{"compound": "3R-tungsten disulfide", "system": "biaxial ε_∥ = -4.5%, (0001) plane", "experiment": "unstrained WS2 (3R, R3m): a = 3.149, c = 18.434 Å, density = 7.73 g/cm³", "method": "PBE+D3(BJ)", "lattice constant a [Å]": 3.015, "lattice constant c [Å]": 18.53, "density [g/cm³]": 8.469, "mean distance to the nearest neighbour [Å]": 2.382, "shortest distance from W to its first shell of neighbours [Å]": 2.382, "longest distance from W to its first shell of neighbours [Å]": 2.383}
{"compound": "La2MnCoSi2", "space_group": "P-4m2", "system": "biaxial ε_∥ = +1%, (001) plane", "method": "GGA-PBE", "lattice constant a [Å]": 4.140, "lattice constant c [Å]": 7.146, "density [g/cm³]": 6.073, "mean distance to the nearest neighbour [Å]": 2.586, "shortest distance from Mn to its first shell of neighbours [Å]": 2.363, "longest distance from Mn to its first shell of neighbours [Å]": 2.363}
{"compound": "Mn2Fe3PdNi4", "space_group": "P4mm", "system": "+1% uniaxial strain parallel to [110]", "method": "GGA-PBE", "lattice constant a [Å]": 2.659, "lattice constant c [Å]": 17.41, "density [g/cm³]": 8.347, "mean distance to the nearest neighbour [Å]": 2.526, "shortest distance from Fe to its first shell of neighbours [Å]": 2.502, "longest distance from Fe to its first shell of neighbours [Å]": 2.691}
{"compound": "Rb2PtS2", "space_group": "Immm", "system": "-3.6% uniaxial strain parallel to [100]", "experiment": "Rb2PtS2 (Immm): a = 3.64, b = 7.33, c = 9.87 Å (diffraction, on the paper's own axes)", "method": "GGA-PBE", "lattice constant a [Å]": 3.553, "lattice constant b [Å]": 7.485, "lattice constant c [Å]": 10.07, "density [g/cm³]": 5.336, "mean distance to the nearest neighbour [Å]": 2.789, "shortest distance from Rb to its first shell of neighbours [Å]": 3.422}